Task: estimate the MACE-MPA-0 (machine-learned potential) result for monoclinic Ag3AuCu (C2/c, No. 15).
Answer: volume 17 A^3/atom

Q: What does HSE06+D3 give for monoclinic OsHCl6 (C2/m, No. 12)?
A: The volume is 25 A^3/atom.

Q: What does EAM (force field) give for orthorhombic CuPd3Fe (Cmcm, No. 63)?
A: The volume is 14 A^3/atom.

Q: What does EAM (force field) give for FeCoPt6Cu8 (P-1)?
A: The volume is 12 A^3/atom.

Task: estimate the MN15 result for rhombohedral lanthanum scandate (LaScO3) (R3c, No. 161).
Answer: volume 13 A^3/atom
As measured, LaScO3 (Pnma) has a volume of 13.31 Å³/atom (diffraction).

Task: estimate the DFT (PBEsol) result for CdBiS2Cl (C2/m).
Answer: volume 23 A^3/atom
When CdBiS2Cl (Pnma) is measured, the volume is 23.76 Å³/atom (293 K, diffraction).

Task: estimate the DFT (PBEsol) result for K4Ba4Hg4Bi3Sb (P-43m).
Answer: volume 35 A^3/atom

Task: estimate the MACE-MPA-0 (machine-learned potential) result for CdHgGeSe4 (I-4).
Answer: volume 28 A^3/atom

Task: estimate the SevenNet-l3i5 (machine-learned potential) result for orthorhombic AlGaRu2Ta2 (Amm2, No. 38).
Answer: volume 15 A^3/atom

Task: estimate the PET-OMat-S (machine-learned potential) result for orthorhombic YLi (Cmmm, No. 65).
Answer: volume 26 A^3/atom

Task: estimate the HSE06 hybrid DFT result for cubic AuIrNb6 (Pm-3, No. 200).
Answer: volume 17 A^3/atom

Task: estimate the r²SCAN+D3(BJ) result for NbSe2Br2 (C2/m).
Answer: volume 26 A^3/atom
In experiments on it, the volume is 25.58 Å³/atom (293 K, diffraction).

Q: What does r2SCAN meta-GGA give for monoclinic CrMoP4 (Cm, No. 8)?
A: The volume is 14 A^3/atom.

Q: What does r2SCAN meta-GGA give for monoclinic Hf5Te4Se4 (C2/m, No. 12)?
A: The volume is 26 A^3/atom.

Q: What does HSE06 hybrid DFT give for tetragonal Al4PAs2Sb (I-4, No. 82)?
A: The volume is 24 A^3/atom.

Q: What does r2SCAN meta-GGA give for tetragonal AlCo4Ni3 (P4/mmm, No. 123)?
A: The volume is 11 A^3/atom.